Calculations on cubic ZrV4Mo (F-43m) with hybrid DFT (HSE06) yield a volume per atom of 15.0 Å³/atom.

Calculations on In2O3 (Pnma) with vdW-DF2 yield a volume per atom of 13.8 Å³/atom. When In2O3 (R-3c) is measured, the volume is 12.61 Å³/atom (diffraction).

With MEAM (force field), we obtain for hexagonal close-packed Ti (-1.6% uniaxial strain along [1-100]) a volume per atom of 17.5 Å³/atom. In the lab, unstrained Ti (P63/mmc) shows a volume of 17.66 Å³/atom (diffraction).

With rVV10, we obtain for tetragonal V3S2 (I4/mmm) (at 3 GPa) a volume per atom of 14.6 Å³/atom.

Calculations on tetragonal SrMgO2 (P4/mmm) with DFT (r2SCAN) yield a volume per atom of 14.0 Å³/atom.

With rigid-ion Morse (force field), we obtain for Ruddlesden-Popper Sr2TiO4 (I4/mmm) (+1% biaxial strain in the (110) plane) a volume per atom of 14.0 Å³/atom. When unstrained Sr2TiO4 (I4/mmm) is measured, the volume is 13.58 Å³/atom (diffraction).

With MS2, we obtain for tetragonal ZnSnP2 (P-4m2) (+2% biaxial strain in the (001) plane) a volume per atom of 22.9 Å³/atom.

Calculations on LuCu4Au (F-43m) with hybrid DFT (HSE06) yield a volume per atom of 14.8 Å³/atom.

Calculations on orthorhombic MnAlSn (Pnma) (+0.8% biaxial strain in the (001) plane) with hybrid DFT (HSE06) yield a volume per atom of 15.2 Å³/atom.

Calculations on monoclinic Nb5Ir (P2/m) with MACE-MPA-0 (machine-learned potential) yield a volume per atom of 17.4 Å³/atom.

With HSE06+D3(BJ), we obtain for trigonal Tl3Ga3S3Te2Se (P31m) a volume per atom of 26.3 Å³/atom.

With optPBE-vdW, we obtain for YNaSTe (R3m) a volume per atom of 28.0 Å³/atom.

Calculations on In5P2AsSb2 (I-4m2) with DFT (r2SCAN) yield a volume per atom of 29.9 Å³/atom.

With DFT (r2SCAN), we obtain for monoclinic ordered Na0.5Li1.5SrSe2 (Cm) a volume per atom of 24.5 Å³/atom.

Calculations on orthorhombic KNa2AuSe2 (Pnnm) with N12 yield a volume per atom of 27.0 Å³/atom.

With HSE06+D3, we obtain for Bi4As2S3 (P-3m1) a volume per atom of 26.4 Å³/atom.

Calculations on MoWAl (Fmm2) with DFT (r2SCAN) yield a volume per atom of 15.5 Å³/atom.

With r²SCAN+rVV10, we obtain for tetragonal YNiHgGe2 (I-4m2) (+2.25% biaxial strain in the (001) plane) a volume per atom of 18.7 Å³/atom.

Calculations on orthorhombic ordered Ca4NPTe0.5Se0.5 (Amm2) with r²SCAN0 yield a volume per atom of 23.4 Å³/atom.

With MACE-MPA-0 (machine-learned potential), we obtain for tetragonal Sr4NiAu (P4/mmm) a volume per atom of 35.7 Å³/atom.

With HSEsol, we obtain for orthorhombic SnGe8Si3 (Pmm2) a volume per atom of 22.5 Å³/atom.

With DFT (r2SCAN), we obtain for orthorhombic ordered Ba0.75Ca0.25Te (Cmmm) a volume per atom of 41.2 Å³/atom.

Calculations on Hf2InC (R3m) with DFT (r2SCAN) yield a volume per atom of 17.6 Å³/atom.

With r²SCAN+D3(BJ)+SOC, we obtain for trigonal Cu2NbAs2 (P-3m1) a volume per atom of 15.9 Å³/atom.